DFT results

compound & space group & system & functional & result & lab value \\
\hline
LiIBr2 & P63/mmc & - & SCAN & electron effective mass m* 0.37 m_e & - \\
SnOsVLi & F-43m & - & PET-MAD-S 1.6 (machine-learned potential) & B_0 162 GPa & - \\
Zn3CdS4 & R3m & 6 GPa & HSE06 hybrid DFT & theoretical band gap E_g 2.90 eV & Cd0.25Zn0.75S (alloy, P63mc): band gap = 3.2 eV (film, optical absorption) \\
In2Al3AsBi4 & R3m & - & MACE-MPA-0 (machine-learned potential) & softest optical mode frequency at q = 0 (negative if unstable) 19.01 cm-1 & - \\
Ni3CoLu2 & R-3m & - & r2SCAN meta-GGA & theoretical band gap E_g 0.00 eV & - \\
Pt3Ni & R-3m & - & optB86b-vdW & density of electronic states g(E) within roughly 0.4 eV on either side of the Fermi level 1.476 states/eV per atom; spin polarization near the Fermi level -25.02 %; maximum spin magnetic moment on a single atom 0.587 μ_B & - \\
Sc2CF2 MXene & - & keeping the In2CF2 lattice & HSE06 hybrid DFT & theoretical band gap E_g 2.21 eV & - \\
InN & P-6m2 & - & WC & V/N 13.4 Å³/atom & InN (P63mc): volume = 15.39 Å³/atom (diffraction) \\